Computed values

## Ti$_4$ZnC$_2$Sb (P-6m2, hexagonal)
DFT-PBEsol results
formation enthalpy: -0.68 eV atom⁻¹

## Ca$_2$ZnWO$_6$ (I4/m, tetragonal)
DFT (LDA) results
average volume per atom: 11.2 A^3/atom

## chalcopyrite CdGeP2 (I-42d), -2% biaxial strain in the (110) plane
DFT-HSE06 results
theoretical E$_{gap}$: 1.80 eV
measured: unstrained CdGeP2 (I-42d): band gap = 1.8 eV (0 K)

## Cs3Ag2Cl (P4/mmm)
SCAN results
remark: doubtful: it includes the strain energy of another functional's geometry
formation enthalpy: -0.69 eV atom⁻¹

## PrAuSi (P6$_3$mc, hexagonal)
DFT-HSE06 results
theoretical E$_{gap}$: 0.00 eV

## K$_3$ClBr$_2$ (P-3m1, trigonal), under 0.5 GPa pressure
DD-RSH-CAM results
theoretical min. direct gap: 8.012 eV

## CsLiSnBr$_4$Cl$_2$ (C2, monoclinic)
DFT-HSE06 results
d$_{min}$(Br–first shell): 2.608 Å
longest center-to-vertex distance in the Br coordination polyhedron: 2.827 Å

## ZrPd$_2$ (I4/mmm, tetragonal)
DFT-HSE06 results
wavenumber of the lowest-lying optical phonon at the Brillouin zone centre (negative if imaginary): 128.9 cm⁻¹

## Nb3Al5 (Pmmm)
MACE-MPA-0 (machine-learned potential) results
average volume per atom: 16.4 A^3/atom

## PdAgO2 (Pmmm), +2% biaxial strain in the (001) plane
MACE-MPA-0 (machine-learned potential) results
elastic strain energy: 4.959 meV/atom
avg. in-plane stress (+ = tension): 2.846 GPa

## Ca$_2$PbSb$_2$ (Immm, orthorhombic)
WC results
density of electronic states g(E) within roughly 0.2 eV on either side of the Fermi level: 0.376 states/eV per atom

## Mg3ZnO4 (Pmm2), -1.5% biaxial strain in the (001) plane
DFT-r2SCAN results
average volume per atom: 10.9 A^3/atom

## MgSb$_2$ (Immm, orthorhombic)
DFT-HSE06 results
theoretical E$_{gap}$: 0.00 eV

## CsKS (F-43m, cubic)
MACE-MPA-0+D3(BJ) (machine-learned potential) results
longitudinal sound speed in the polycrystalline material: 3.003 km/s
aggregate shear-wave velocity V$_S$: 1.393 km/s
Debye temperature from elastic constants: 137.5 K

## Mg$_2$ZnCdTe$_4$ (Pm, monoclinic)
SevenNet-l3i5 (machine-learned potential) results
compression modulus: 36 GPa

## CsVOBr$_3$Cl (P1, triclinic)
DFT-PBEsol results
remark: doubtful
average ε$_∞$: 4.152
directionally averaged long-wavelength refractive index: 2.038

## TaW$_2$MoN$_4$ (Pmm2, orthorhombic)
PET-MAD-S 1.6 (machine-learned potential) results
Hill shear modulus: 127.6 GPa
VRH Young's modulus: 335.0 GPa
ν$_{VRH}$: 0.313
longitudinal sound speed in the polycrystalline material: 5.763 km/s
aggregate shear-wave velocity V$_S$: 3.007 km/s
Debye temperature from elastic constants: 460.3 K

## TiMo$_2$S$_5$Se (P3m1, trigonal)
vdW-DF2 results
formation enthalpy: -0.99 eV atom⁻¹

## RbAgS (P6$_3$/mmc, hexagonal)
DFT-HSE06 results
theoretical E$_{gap}$: 1.33 eV

## AlP (P42/mnm), -3% biaxial strain in the (100) plane
GW (G0W0@PBE) results
theoretical E$_{gap}$: 2.49 eV
measured: unstrained AlP (F-43m): band gap = 2.4 eV (300 K)

## BaSc$_2$As$_2$ (I4/mmm, tetragonal)
OFR2 results
formation enthalpy: -1.16 eV atom⁻¹

## AlSb (P4$_2$/mnm, tetragonal)
DFT-r2SCAN results
wavenumber of the lowest-lying optical phonon at the Brillouin zone centre (negative if imaginary): 15.88 cm⁻¹

## Cs$_3$Na$_3$H$_4$F$_2$ (Amm2, orthorhombic)
DFT-r2SCAN results
formation enthalpy: -1.01 eV atom⁻¹

## Na$_2$Li$_2$CaP$_2$ (R-3m, rhombohedral), uniaxial strain ε = -0.8% along [1-100]
DFT-r2SCAN results
ε$_s$: 13.9

## Bi$_2$Te$_3$ (Cm, monoclinic)
rVV10 results
average volume per atom: 36.6 A^3/atom
measured: Bi2Te3 (R-3m): volume = 33.87 Å³/atom (diffraction)

## B$_3$AlN$_3$As (Cm, monoclinic)
DFT-PBEsol results
formation enthalpy: -0.63 eV atom⁻¹

## K$_2$TlPO$_4$ (I-42m, tetragonal)
DFT-HSE06 results
wavenumber of the lowest-lying optical phonon at the Brillouin zone centre (negative if imaginary): -75.28 cm⁻¹

## Ta5Ru (Cmmm)
PET-OMat-S (machine-learned potential) results
wavenumber of the lowest-lying optical phonon at the Brillouin zone centre (negative if imaginary): 97.41 cm⁻¹

## La$_2$YNi$_2$ (Cmmm, orthorhombic)
DFT-r2SCAN results
formation enthalpy: -0.21 eV atom⁻¹

## TiYB₄ (Pmma), 2 + 2 superlattice
MS2 results
remark: doubtful: it includes the strain energy of another functional's geometry
formation enthalpy: -0.72 eV atom⁻¹

## CsInSe$_2$ (I-4m2, tetragonal)
DFT-HSE06 results
average volume per atom: 33.4 A^3/atom

## Ca3PCl3 (Cmmm)
r²SCAN+SOC results
formation enthalpy: -2.32 eV atom⁻¹